Computed values

[DFT-r2SCAN] VSi2 [Fddd]: K_0 = 185 GPa [observed: VSi2 (P6222): bulk modulus = 167.2 GPa (single crystal, Hill average of measured single-crystal elastic constants)]
[DFT-r2SCAN] pyrite FeS2 [Pa-3]: K_0 = 155 GPa [observed: bulk modulus = 141.2 GPa (X-ray diffraction in diamond-anvil cells)]
[DFT-r2SCAN] GaCuMgLi [F-43m, no. 216]: K_0 = 70 GPa
[r2SCAN+U] Mo2La3O10 [P1, no. 1]: K_0 = 97 GPa
[DFT-r2SCAN] Nd2Ca2O3N [R-3m, no. 166]: K_0 = 127 GPa
[DFT-PBEsol] SrCaGe3 [Pnma]: K_0 = 49 GPa
[DFT-r2SCAN] HgS [C2/c, no. 15]: K_0 = 19 GPa [observed: HgS (phase not stated): bulk modulus = 68.6 GPa]
[DFT-r2SCAN] SrFe2S3 [Pmc21]: K_0 = 38 GPa
[r2SCAN+rVV10] GeAs4 [R-3m, no. 166]: K_0 = 87 GPa
[DFT-PBEsol] Sn2ZrO6 [Cmmm, no. 65]: K_0 = 197 GPa
[DFT-r2SCAN] GaCoEr [Pnma, no. 62]: K_0 = 86 GPa
[r2SCAN+D4] stibioclaudetite (SbAsO3): K_0 = 22 GPa
[DFT-r2SCAN] C-type Y2O3: K_0 = 149 GPa [observed: bulk modulus = 148.9 GPa (polycrystal, 99.7% dense, ultrasonic)]
[DFT-r2SCAN] Bi3LuO6 [Ia-3, no. 206]: K_0 = 124 GPa
[DFT-r2SCAN] Ga5AuBe10Cu4S20 [I-4, no. 82]: K_0 = 92 GPa
[DFT-r2SCAN] Ni5O6 [R-3m, no. 166]: K_0 = 210 GPa
[DFT-r2SCAN] Pt3NaO6 [Cmmm, no. 65]: K_0 = 188 GPa
[DFT-r2SCAN] Hf2TlC [P63/mmc]: K_0 = 138 GPa
[DFT-r2SCAN] Ba2WO5 [Pnma]: K_0 = 90 GPa
[r2SCAN+rVV10] Mg3CdTe4 [P-4m2]: K_0 = 40 GPa
[DFT-r2SCAN] GeSi7O16 [P3121, no. 152]: K_0 = 40 GPa
[DFT-r2SCAN] Ru5Si3 [Pbam, no. 55]: K_0 = 268 GPa
[r2SCAN+rVV10] GaAgRb2As2 [Ibam, no. 72]: K_0 = 29 GPa
[r2SCAN+U] VMnSiO4 [Imma, no. 74]: K_0 = 195 GPa